Computed values

Calculations on YMg3Pt4Sb4 in P-43m with r2SCAN yield a volume of 21.6 Å³/atom.
With PET-MAD-S 1.6 (machine-learned potential), we obtain for Sn2CSi in C2 a volume of 20.3 Å³/atom.
Calculations on Cd4SSe3 in P-4m2 with PBEsol yield a volume of 27.3 Å³/atom.
With HSE06, we obtain for CdHgZnSe3 in Cm a volume of 27.1 Å³/atom.
Calculations on ordered Si0.25Ge0.75 in R3m (under biaxial strain of +1.5% in the (0001) plane) with r²SCAN50 yield a volume of 21.9 Å³/atom.
Calculations on ordered Sn2.5Si0.5Pb2 in R3m with HSE06 yield a volume of 35.9 Å³/atom.
Calculations on AgCu5 in P4/mmm (-1.5% uniaxial deformation along [110]) with r2SCAN yield a volume of 12.4 Å³/atom.
With TM, we obtain for CsKPdGe2 in P-6m2 a volume of 40.8 Å³/atom.
With r2SCAN, we obtain for ordered Ba0.5Sr0.5GaSi in P4mm a volume of 26.5 Å³/atom.
With HSE06, we obtain for Ca2PdCuAl4 in Amm2 a volume of 19.6 Å³/atom.
Calculations on NiNb2O6 in C2/m with CHGNet 0.3.0 (machine-learned potential) yield a volume of 12.6 Å³/atom. As measured, NiNb2O6 (Pbcn) has a volume of 11.16 Å³/atom (diffraction).
Calculations on YTaN2O in Fmm2 with PBEsol yield a volume of 12.2 Å³/atom.
With PBEsol, we obtain for AlB2-type ZrB2 in P6/mmm (-2.4% uniaxial deformation along [1-100]) a volume of 9.9 Å³/atom. As measured, unstrained ZrB2 (P6/mmm) has a volume of 10.18 Å³/atom (diffraction).
Calculations on B2 VRu (under biaxial strain of +1% in the (110) plane) with rev-vdW-DF2 yield a volume of 13.5 Å³/atom. In experiments on unstrained VRu (Pm-3m), the volume is 13.37 Å³/atom (diffraction).
With HSE06, we obtain for Ti5Mo in P4/mmm a volume of 16.9 Å³/atom.
With rev-vdW-DF2, we obtain for RbScS2 in P63/mmc a volume of 23.9 Å³/atom. Experimentally, RbScS2 (R-3m) has a volume of 23.98 Å³/atom (293 K, diffraction).